Benchmark for C3H4N6O2 (P21/c)

Volume. Calculations give 9.54 Å³/atom with r2SCAN+rVV10. In the lab it is 10.23 Å³/atom (295 K, diffraction).